Computed values

We ran GGA-PBEsol on Si<sub>5</sub>C<sub>2</sub>Ge<sub>3</sub> (R3m) (at 6 GPa) and found that its calculated band gap is 0.00 eV. We ran r2SCAN0+SOC on HP-bismuth(III) oxide (biaxially strained by -1.6% in the (0001) plane) and found that its calculated band gap is 3.68 eV. As measured, Bi2O3 (phase not stated) has a band gap of 2.8 eV (n-type electrode). We ran optB86b-vdW on BaSr<sub>3</sub>Br<sub>4</sub>I<sub>4</sub> (I4mm) and found that its calculated band gap is 3.70 eV. When Mg2YSi2 (P4/mmm) (+1.6% biaxial strain in the (001) plane) is calculated with SCAN, the calculated band gap is 0.00 eV. When RbBeSb (P-6m2) is calculated with mTASK, the calculated band gap is 2.01 eV. We ran RS-DDH on Cs<sub>2</sub>Be<sub>2</sub>Br<sub>3</sub>Cl<sub>3</sub> (P1) and found that its calculated band gap is 8.02 eV. We ran HSE on manganese monogermanide (MnGe) (P2<sub>1</sub>3) and found that its calculated band gap is 0.00 eV. Measurements on it find a band gap of 0 eV (a metal, no gap). When CaTlSCl (R3m) is calculated with DSH, the calculated band gap is 4.00 eV. When Zr2N2O (C2/m) is calculated with AM05, the calculated band gap is 1.57 eV. When intermetallic LiAgAl<sub>2</sub> (P4/mmm) (in the unit cell of PdAgAl<sub>2</sub>) is calculated with LDA, the calculated band gap is 0.00 eV. When lead bismuth sulfide (Pb<sub>3</sub>Bi<sub>2</sub>S<sub>6</sub>) (R-3m) is calculated with HSE, the calculated band gap is 1.15 eV. We ran HSE on AlGaSb<sub>2</sub>O<sub>8</sub> (P2) (biaxially strained by +1% in the (001) plane) and found that its calculated band gap is 3.60 eV.